Experiment gives Cs2ZnGe3Te8 (P212121) a volume of 35.86 Å³/atom (293 K, diffraction). Cs2ZnGe3Te8 (P212121) was studied in BLYP (remark: it relaxed far from the starting structure), where its volume equals 49.4 A^3/atom.
Experimentally, MnGa4 (Im-3m) has an ordered moment of 0.8 μB (for Mn, at 1.5 K, by neutron powder diffraction, on a polycrystal). MnGa4 (Im-3m, No. 229) was studied in PBE, where its spin moment of manganese equals 1.19 μB.
Within r2SCAN0, zircon-type CeVO4 is found to have a spin moment of cerium of 0.95 μB.
Within PBEsol, potassium red bronze (KMo3O9) is found to have a unit cell dimension a of 14.827 Å, a b-axis lattice constant of 7.659 Å, a lattice parameter c of 6.369 Å and a crystallographic angle β of 92.47 °.
Experiment gives K3SmGa3B12S12I (P6322) an optical gap of 2.35 eV (diffuse reflectance). Within G0W0@HSE06, K3SmGa3B12S12I (P6_322, No. 182) (at the r²SCAN equilibrium geometry) (remark: 4f levels left out) is found to have a computed minimum direct energy gap of 4.47 eV.
Measurements on Cu2GeS3 (Cc) find a longitudinal speed of sound of 5.66 km/s (298 K, ultrasonic) and a Debye temperature of 254 K (300 K). monoclinic Cu2GeS3 (Cc, No. 9) was studied in SCAN, where its longitudinal elastic wave velocity equals 5.45 km/s, its transverse sound velocity vt equals 2.89 km/s and its TD equals 362 K.
Measurements on TlTaS3 (Pnma) find a band gap of 0.78 eV (chain structure of edge-sharing double octahedra, powder, optical measurement). Within PBE0, TlTaS3 (Pnma) is found to have a computed minimum direct energy gap of 1.91 eV.
Within SCAN, CuHg(SeO3)2 (P2_1/c, No. 14) is found to have a net magnetization of 0.10 μ_B/atom.